| Formula | Symmetry | Functional | Remark | Formation energy [eV per atom] | experimental value |
|---|---|---|---|---|---|
| FeCo2Ga | Fm-3m | HSE06 | - | -0.32 | formation enthalpy = -103 kJ/mol (give or take 0.027, at 298 K, by direct synthesis calorimetry) |
| Fe2SnGe | Fm-3m | r²SCAN | - | 0.54 | - |
| Ni2AuGa | P4/mmm | r²SCAN | - | -0.19 | - |
| TaMoB2 | Amm2 | PET-OMAD-S (machine-learned potential) | - | -0.73 | - |
| Ca2AlNbO6 | Fm-3m | HSE06 | - | -3.05 | - |
| Mg5ZnS2Te4 | P3m1 | PET-OMAD-S (machine-learned potential) | - | -0.90 | - |
| Rb2ZnCdOSe2 | Cm | mBEEF | - | -1.18 | - |
| InGaB4N6 | Cm | vdW-DF-cx | doubtful: it includes the strain energy of another functional's geometry | -0.79 | - |